DFT results

* orthorhombic ordered Co5Si0.5Ge0.5 in Imm2: GGA-PBEsol (remark: doubtful: it relaxed to a cell whose proportions differ from the given one's by over 8%) average volume per atom 10.5 Å³ per atom
* Pd2In3 in P-3m1: optB88-vdW average volume per atom 20.6 Å³ per atom
* cubic WMnMoAl in F-43m: GGA-PBEsol average volume per atom 14.0 Å³ per atom
* hexagonal BaAu2 in P6/mmm: HSE average volume per atom 28.9 Å³ per atom; vs expt.: volume = 27.44 Å³/atom (diffraction)